SrAu₅Zn [I-4m2] / PBEsol / unit-cell parameter a 7.107 Å / c-axis lattice parameter 5.283 Å / ρ_calc 14.16 g/cc / average nearest-neighbor distance 2.782 Å
TeO₃ [R-3c], at a pressure of 2 GPa / r2SCAN / unit-cell parameter a 4.894 Å / c-axis lattice parameter 13.05 Å / ρ_calc 6.465 g/cc / average nearest-neighbor distance 1.910 Å / minimum first-shell distance around Te 1.910 Å / distance from Te to its farthest first-shell neighbor 1.910 Å; vs experimental value: TeO3 (R-3c) at ambient pressure: a = 4.896, c = 13.022 Å (diffraction), density 5.1 g/cm³
ZrMo₂O₈ [P-3m1] / r²SCAN+D3(BJ) / unit-cell parameter a 5.892 Å / ρ_calc 3.914 g/cc / average nearest-neighbor distance 1.781 Å; vs experimental value: ZrMo2O8 (phase not stated): density 3.9 g/cm³
Ca₂MgAsSb [Cmc2₁] / r2SCAN / unit-cell parameter a 4.407 Å / b lattice parameter 16.54 Å / c-axis lattice parameter 7.670 Å / ρ_calc 3.578 g/cc / average nearest-neighbor distance 2.818 Å
Ag₄Al₃ [Immm] / r2SCAN / unit-cell parameter a 2.976 Å / b lattice parameter 3.921 Å / c-axis lattice parameter 19.62 Å / ρ_calc 7.436 g/cc / average nearest-neighbor distance 2.751 Å / minimum first-shell distance around Ag 2.717 Å
ZnTlAlSe3Te [P1] / HSE06 / unit-cell parameter a 5.717 Å / b lattice parameter 5.742 Å / c-axis lattice parameter 7.113 Å / ρ_calc 5.595 g/cc / average nearest-neighbor distance 2.492 Å / minimum first-shell distance around Se 2.407 Å
CrB-type VB / PBEsol / unit-cell parameter a 3.015 Å / b lattice parameter 7.970 Å / c-axis lattice parameter 2.947 Å / ρ_calc 5.792 g/cc / average nearest-neighbor distance 1.998 Å; vs experimental value: a = 3.062, b = 8.05, c = 2.973 Å (295 K, diffraction, on the paper's own axes), density 5.6 g/cm³ (specific gravity)
Ba₂HfO₄ [I4/mmm] / r2SCAN (remark: doubtful: two programs disagree under PBEsol) / unit-cell parameter a 4.153 Å
Li₂RhO₂F [P-3m1] / r2SCAN / unit-cell parameter a 3.001 Å / c-axis lattice parameter 6.997 Å / ρ_calc 5.106 g/cc / average nearest-neighbor distance 2.058 Å
In2Ga2AsP3 [R3m], at 0.5 GPa / r2SCAN / unit-cell parameter a 4.029 Å / c-axis lattice parameter 40.38 Å / ρ_calc 4.712 g/cc / average nearest-neighbor distance 2.382 Å / minimum first-shell distance around P 2.189 Å / distance from P to its farthest first-shell neighbor 2.457 Å
Ag₃AuSe₂ [R32], under uniaxial strain of +2% in the [11-20] direction / r2SCAN / unit-cell parameter a 7.332 Å / c-axis lattice parameter 8.502 Å / ρ_calc 8.396 g/cc / average nearest-neighbor distance 2.641 Å / minimum first-shell distance around Au 2.474 Å / distance from Au to its farthest first-shell neighbor 2.474 Å; vs experimental value: unstrained Ag3AuSe2 (fischesserite, I4132): density 9.05 g/cm³ (calculated from X-ray cell)
zircon-type BiVO₄, under uniaxial strain of +4.5% in the [001] direction / r2SCAN / unit-cell parameter a 7.199 Å / c-axis lattice parameter 6.744 Å / ρ_calc 6.156 g/cc / average nearest-neighbor distance 1.829 Å / minimum first-shell distance around Bi 2.354 Å / distance from Bi to its farthest first-shell neighbor 2.614 Å; vs experimental value: unstrained BiVO4 (dreyerite, I41/amd): density 6.25 g/cm³ (X-ray); unstrained BiVO4 (zircon, I41/amd): a = 7.3, c = 6.457 Å
YPtAu₂ [I4/mmm] / r2SCAN / unit-cell parameter a 4.106 Å / c-axis lattice parameter 8.901 Å / ρ_calc 15.00 g/cc / average nearest-neighbor distance 2.903 Å
Hg₃ZnSe₄ [R3m] / r2SCAN / unit-cell parameter a 4.270 Å / c-axis lattice parameter 42.21 Å / ρ_calc 7.349 g/cc / average nearest-neighbor distance 2.588 Å / minimum first-shell distance around Hg 2.647 Å / distance from Hg to its farthest first-shell neighbor 2.663 Å
Mo2Ru4AgAl [R-3m], -3.6% uniaxial strain along [0001] / r2SCAN / unit-cell parameter a 4.384 Å / c-axis lattice parameter 20.54 Å / ρ_calc 10.65 g/cc / average nearest-neighbor distance 2.510 Å / minimum first-shell distance around Mo 2.515 Å / distance from Mo to its farthest first-shell neighbor 3.081 Å
HfV₂O₄ [I4₁/amd] / r2SCAN / unit-cell parameter a 6.604 Å / c-axis lattice parameter 6.639 Å / ρ_calc 7.901 g/cc / average nearest-neighbor distance 2.090 Å
FrBe₂BO₃F₂ [R32], under biaxial strain of -2% in the (0001) plane / r2SCAN / unit-cell parameter a 4.374 Å / c-axis lattice parameter 22.54 Å / ρ_calc 4.507 g/cc / average nearest-neighbor distance 1.624 Å / minimum first-shell distance around Fr 3.015 Å / distance from Fr to its farthest first-shell neighbor 3.015 Å
Mg3CdTeS3 [R3m], -1% uniaxial strain along [11-20] / r2SCAN / unit-cell parameter a 8.378 Å / c-axis lattice parameter 10.20 Å / ρ_calc 3.311 g/cc / average nearest-neighbor distance 2.519 Å / minimum first-shell distance around Mg 2.476 Å / distance from Mg to its farthest first-shell neighbor 2.714 Å
HfTiNb₈ [Cmmm], under biaxial strain of +4.5% in the (010) plane / PBEsol / unit-cell parameter a 4.854 Å / b lattice parameter 21.92 Å / c-axis lattice parameter 3.414 Å / ρ_calc 8.862 g/cc / average nearest-neighbor distance 2.741 Å / minimum first-shell distance around Nb 2.694 Å
SrCa₂NSb [P4/mmm] / HSE06 / unit-cell parameter a 4.891 Å / c-axis lattice parameter 5.148 Å / ρ_calc 4.094 g/cc / average nearest-neighbor distance 2.674 Å
NbIrZn [Cmcm] / PBEsol / unit-cell parameter a 4.227 Å / b lattice parameter 8.645 Å / c-axis lattice parameter 5.079 Å / ρ_calc 12.54 g/cc / average nearest-neighbor distance 2.593 Å
In₅N₄P [R3m] / r2SCAN / unit-cell parameter a 3.635 Å / c-axis lattice parameter 45.47 Å / ρ_calc 6.330 g/cc / average nearest-neighbor distance 2.197 Å / minimum first-shell distance around N 2.144 Å / distance from N to its farthest first-shell neighbor 2.208 Å
SrGaAlTe₄ [P4/nbm] / r2SCAN / unit-cell parameter a 8.354 Å / c-axis lattice parameter 6.746 Å / ρ_calc 4.901 g/cc / average nearest-neighbor distance 2.765 Å / mean Te–neighbor distance (2 nearest neighbors) 2.640 Å
Ca₂InGaN₂ [P4mm] / r2SCAN / unit-cell parameter a 3.612 Å / c-axis lattice parameter 7.834 Å / ρ_calc 4.756 g/cc / average nearest-neighbor distance 2.098 Å / minimum first-shell distance around Ca 2.361 Å / distance from Ca to its farthest first-shell neighbor 2.562 Å
Bi6WO12 [R-3] / r2SCAN / unit-cell parameter a 10.45 Å / c-axis lattice parameter 9.353 Å / ρ_calc 9.185 g/cc / average nearest-neighbor distance 2.074 Å / minimum first-shell distance around Bi 2.159 Å / distance from Bi to its farthest first-shell neighbor 2.935 Å
PdTeSe [P2₁/c], under uniaxial strain of +1.6% in the [010] direction / r²SCAN+rVV10 / unit-cell parameter a 6.669 Å / b lattice parameter 6.358 Å / c-axis lattice parameter 6.404 Å / ρ_calc 7.658 g/cc / average nearest-neighbor distance 2.562 Å / minimum first-shell distance around Se 2.393 Å
Ti₈Mo₂NiPt [I4/mmm] / PBEsol / unit-cell parameter a 4.412 Å / c-axis lattice parameter 18.82 Å / ρ_calc 7.510 g/cc / average nearest-neighbor distance 2.668 Å / minimum first-shell distance around Ti 2.666 Å / distance from Ti to its farthest first-shell neighbor 3.209 Å
CdS [P6₃mc], at a pressure of 10 GPa / r2SCAN / unit-cell parameter a 3.987 Å / c-axis lattice parameter 45.56 Å / ρ_calc 5.354 g/cc / average nearest-neighbor distance 2.441 Å / ⟨dNN⟩ (Cd site, 4-fold coordination) 2.441 Å; vs experimental value: CdS (wurtzite, zincblende) at ambient pressure: density 4.82 g/cm³ (300 K)
BaClBr [P4/nmm] / r2SCAN / unit-cell parameter a 5.331 Å / c-axis lattice parameter 7.525 Å / ρ_calc 3.924 g/cc / average nearest-neighbor distance 3.244 Å / mean Ba–neighbor distance (8 nearest neighbors) 3.264 Å; vs experimental value: BaClBr (Pnma): density 4.5 g/cm³ (Eu-doped)
V₂CP MAX phase / r2SCAN / unit-cell parameter a 3.067 Å / c-axis lattice parameter 10.82 Å / ρ_calc 5.459 g/cc / average nearest-neighbor distance 2.153 Å; vs experimental value: a = 3.08, c = 10.9 Å, density 5.38 g/cm³
Al₅N₂As₃ [Imm2] / r2SCAN / unit-cell parameter a 3.625 Å / b lattice parameter 18.25 Å / c-axis lattice parameter 5.090 Å / ρ_calc 3.823 g/cc / average nearest-neighbor distance 2.084 Å
NbW₂CN₂ [Cm] / r2SCAN / unit-cell parameter a 7.601 Å / b lattice parameter 2.911 Å / c-axis lattice parameter 5.803 Å / ρ_calc 13.24 g/cc / average nearest-neighbor distance 2.174 Å / β (conventional cell) 102.2 °